Calculated properties

LaPd2As2 (space group I4/mmm), (100) surface, 10.6 Å film / r²SCAN+SOC / density of states within about 0.2 eV of the Fermi level: 0.366 states/eV per atom
AlCuGa (space group No. 216) / PBE+D4 / density of states within about 0.2 eV of the Fermi level: 0.282 states/eV per atom / mean Fermi velocity: 11.89 10⁵ m/s
rutile O2Ru(001) surface, 7.7 Å thick film / vdW-DF-C09 / density of states within about 0.2 eV of the Fermi level: 0.480 states/eV per atom
Co (space group Fm-3m) / DFT (LDA) / density of states within about 0.2 eV of the Fermi level: 1.227 states/eV per atom / mean Fermi velocity: 3.546 10⁵ m/s / spin polarisation near the Fermi level: -64.74 % / largest spin moment on one atom: 1.574 μB; vs experimental value: Co (cubic close-packed (fcc), nanocrystalline, Fm-3m): ordered moment = 1.8 μB (film, 21.6 nm, for Co, 300 K, SQUID magnetometry)
L12 Pd3Sc / DFT-PBEsol / density of states within about 0.2 eV of the Fermi level: 0.665 states/eV per atom / mean Fermi velocity: 3.681 10⁵ m/s
GeLaSn(100) surface (space group No. 119), 4.3 Å thick film / DFT-r2SCAN / density of states within about 0.2 eV of the Fermi level: 0.529 states/eV per atom
AlCu(110) surface (space group No. 123), 15.8 Å thick film / DFT-PBEsol / density of states within about 0.2 eV of the Fermi level: 0.303 states/eV per atom
BiGeTe2(110) surface (space group No. 10), 12.3 Å thick film / DFT-PBE (remark: doubtful) / density of states within about 0.2 eV of the Fermi level: 0.237 states/eV per atom
FePd(10-10) surface (space group No. 166), 5.4 Å thick film / DFT-PBEsol / density of states within about 0.2 eV of the Fermi level: 0.920 states/eV per atom / spin polarisation near the Fermi level: -61.92 % / largest spin moment on one atom: 2.992 μB
B2 IrAl (space group Pm-3m), (110) surface, 12.7 Å film / DFT-PBE / density of states within about 0.2 eV of the Fermi level: 0.280 states/eV per atom
AlNb(010) surface (space group No. 65), 6.4 Å thick film / DFT-PBEsol / density of states within about 0.2 eV of the Fermi level: 0.710 states/eV per atom
Mg5Au (space group R32), (10-10) surface, 6.2 Å film / DFT-r2SCAN (remark: doubtful) / density of states within about 0.2 eV of the Fermi level: 0.369 states/eV per atom
KHg2, (110) film, about 11 Å thick, with In for the outermost Hg / DFT-PBEsol / density of states within about 0.2 eV of the Fermi level: 0.566 states/eV per atom
BiPd (space group P63/mmc), (11-20) surface, 13.0 Å film / PW91 / density of states within about 0.2 eV of the Fermi level: 0.572 states/eV per atom
ZrVSi2 (space group Pmn21), (100) surface, 5.5 Å film / DFT-PBE / density of states within about 0.2 eV of the Fermi level: 0.829 states/eV per atom
NiSi2Ti(100) surface (space group No. 31), 9.5 Å thick film / WC / density of states within about 0.2 eV of the Fermi level: 0.480 states/eV per atom